We ran PBEsol on CoCu3 (Cmcm) and found that its cell length a is 7.202 Å, its cell parameter along the b axis is 7.031 Å and its c-axis lattice parameter is 3.515 Å.
We ran r2SCAN on Al₃Cu₂ (P3̄m1) and found that its cell length a is 4.100 Å and its c-axis lattice parameter is 4.990 Å. In experiments on Al3Cu2 (P-3m1), a = 4.106, c = 5.094 Å (τ3).
When ordered AlP₀.₂As₀.₈ (R3m) is calculated with r2SCAN, the cell length a is 3.984 Å and the c-axis lattice parameter is 48.81 Å.
When Al₇Si (P4/mmm) is calculated with PBEsol, the cell length a is 5.741 Å and the c-axis lattice parameter is 3.860 Å.
When ordered PbSe₀.₅Te₀.₅ (C2/m) is calculated with PBEsol, the cell length a is 14.71 Å, the cell parameter along the b axis is 4.431 Å, the c-axis lattice parameter is 7.650 Å, the theoretical density is 8.395 g/cm^3, the mean nearest-neighbour (NN) spacing is 3.100 Å and the cell angle beta (conventional cell) is 99.88 degrees.
We ran PBEsol on substitutional silver on the magnesium site (site 2 of 3) in LiMg₇ (P6̄m2) (site fraction 1/21) and found that its cell length a is 6.275 Å, its c-axis lattice parameter is 5.040 Å, its average nearest-neighbor distance at the 12-coordinate dopant site is 3.056 Å and its atomic volume change ΔΩ/Ω0 is -2.460 %.
When CaGa (Cmcm) is calculated with PBEsol, the cell length a is 3.948 Å, the cell parameter along the b axis is 11.50 Å, the c-axis lattice parameter is 4.405 Å, the theoretical density is 3.648 g/cm^3, the mean nearest-neighbour (NN) spacing is 2.899 Å and the shortest nearest-neighbor distance is 2.703 Å. Experimentally, CaGa (Cmcm) has a = 4.193, b = 11.447, c = 4.385 Å (diffraction, on the paper's own axes).
When CHfN₂Ti₂ (Immm) (with -0.8% equibiaxial strain parallel to (100) in the ordered crystal's frame) is calculated with PBEsol, the cell length a is 3.080 Å, the cell parameter along the b axis is 4.355 Å and the c-axis lattice parameter is 9.097 Å.
When substitutional tin on the niobium site (site 1 of 2) in LiNaNb₂O₆ (R3) (site fraction 1/8) is calculated with PBE, the cell length a is 5.415 Å, the c-axis lattice parameter is 14.01 Å, the average nearest-neighbor distance at the 3-coordinate dopant site is 2.056 Å and the atomic volume change ΔΩ/Ω0 is 0.894 %.
When Al substituting for Sn in Ag6SnSb (Pmm2) (1 in 4) is calculated with PBE, the cell length a is 4.834 Å, the cell parameter along the b axis is 6.091 Å, the c-axis lattice parameter is 5.271 Å, the average nearest-neighbor distance at the 12-coordinate dopant site is 2.935 Å and the atomic volume change ΔΩ/Ω0 is -1.368 %.
When V substituting for Zr in ZrNbCN (P4/mmm) (25% V) is calculated with PBE, the cell length a is 3.181 Å, the c-axis lattice parameter is 4.476 Å, the average nearest-neighbor distance at the 6-coordinate dopant site is 2.181 Å and the atomic volume change ΔΩ/Ω0 is -3.999 %.
We ran PBEsol on substitutional phosphorus on the oxygen site (site 1 of 3) in MoO₈Sn₃ (Cmmm) (3.12% P-doped) and found that its cell length a is 6.771 Å, its cell parameter along the b axis is 6.736 Å, its c-axis lattice parameter is 6.510 Å, its average nearest-neighbor distance at the 3-coordinate dopant site is 2.411 Å and its atomic volume change ΔΩ/Ω0 is 2.703 %.
We ran PBE on MgCd3S3Se (R3m) and found that its cell length a is 4.203 Å and its c-axis lattice parameter is 41.08 Å.
When IrTe2 (C2/m) is calculated with r2SCAN, the cell length a is 20.06 Å, the cell parameter along the b axis is 4.029 Å, the c-axis lattice parameter is 5.404 Å, the theoretical density is 10.21 g/cm^3, the mean nearest-neighbour (NN) spacing is 2.641 Å and the cell angle beta (conventional cell) is 90.37 degrees. As measured, it has a = 19.945, b = 3.996, c = 5.313 Å (powder XRD, on the paper's own axes). As measured, IrTe2 (P-3m1) has a density of 10.3 g/cm³ (X-ray density).
When SnGe7Si4 (P3m1) is calculated with PBEsol, the cell length a is 3.994 Å and the c-axis lattice parameter is 19.80 Å.
We ran PBE on monoclinic HfO₂ and found that its cell length a is 5.141 Å, its cell parameter along the b axis is 5.190 Å and its c-axis lattice parameter is 5.325 Å. Experiment gives it a = 5.116, b = 5.172, c = 5.295 Å (on the paper's own axes).
We ran PBE on substitutional vanadium on the hafnium site in ordered Hf₀.₂Zr₀.₈O₂ (I4/m) (site fraction 1/4) and found that its cell length a is 8.060 Å, its c-axis lattice parameter is 5.099 Å, its average nearest-neighbor distance at the 8-coordinate dopant site is 2.135 Å and its atomic volume change ΔΩ/Ω0 is -0.816 %.
When Bi substituting for Se in 1T-HfSe2 (P-3m1) (1 in 18) is calculated with r²SCAN+D3(BJ), the cell length a is 3.739 Å, the c-axis lattice parameter is 6.348 Å, the average nearest-neighbor distance at the 3-coordinate dopant site is 3.003 Å and the atomic volume change ΔΩ/Ω0 is 1.280 %.
When C substituting for N (site 3 of 6) in AlB5N6 (Cm) (1 in 24) is calculated with LDA, the cell length a is 13.84 Å, the cell parameter along the b axis is 2.611 Å, the c-axis lattice parameter is 4.319 Å, the average nearest-neighbor distance at the 4-coordinate dopant site is 1.609 Å and the atomic volume change ΔΩ/Ω0 is 0.509 %.
When MnPdGe (P-62m) is calculated with PBEsol, the cell length a is 6.997 Å, the c-axis lattice parameter is 3.023 Å, the theoretical density is 9.094 g/cm^3, the mean nearest-neighbour (NN) spacing is 2.545 Å and the mean bond length at the Mn site for 13-fold coordination is 2.785 Å. Measurements on it find a = 6.639, c = 3.577 Å (diffraction).
When GeSb₂SnTe₅ (Cm) is calculated with PBE, the cell length a is 13.79 Å, the cell parameter along the b axis is 6.214 Å, the c-axis lattice parameter is 9.739 Å, the theoretical density is 5.937 g/cm^3, the mean nearest-neighbour (NN) spacing is 2.909 Å and the cell angle beta (conventional cell) is 134.0 degrees. When GeSb2SnTe5 (trigonal, P-3m1) is measured, the density is 6.46 g/cm³ (X-ray density).
When substitutional cadmium on the gallium site (site 2 of 2) in AlAs₃Ga₂ (P6₃mc) (site fraction 1/12) is calculated with r2SCAN, the cell length a is 4.004 Å, the c-axis lattice parameter is 19.91 Å, the average nearest-neighbor distance at the 4-coordinate dopant site is 2.602 Å and the atomic volume change ΔΩ/Ω0 is 1.049 %.
We ran PBEsol on substitutional copper on the cadmium site (next to 1 S and 3 Se) in Cd₂HgS₂Se (P3m1) (site fraction 1/8) and found that its cell length a is 4.141 Å, its c-axis lattice parameter is 10.20 Å, its average nearest-neighbor distance at the 4-coordinate dopant site is 2.348 Å and its atomic volume change ΔΩ/Ω0 is -3.036 %.
When Ge₂Si₅ (Imm2) is calculated with r2SCAN, the cell length a is 3.888 Å, the cell parameter along the b axis is 3.890 Å and the c-axis lattice parameter is 38.48 Å.